Computed values

compound; symmetry; system; functional; calculated minimum direct band gap [eV]; experiment
CsMgTlCl6; P312; (11-20) surface, 6.6 Å film; HISS+SOC; 3.939; -
AuBiO₂; -; (001) slab, thickness t ≈ 12 Å (ordered-cell indices); r2SCAN; 2.117; -
NaAlSe₂(110); I4̄2d; thickness t = 7.0 Å; MVS; 3.741; -
V₂O₅ (vanadia); C2/m; 2D sheet, 2 ML; r²SCAN+D3(BJ); 2.412; bulk V2O5 (Pmmn): smallest direct gap 2.3 eV (powder, diffuse reflectance)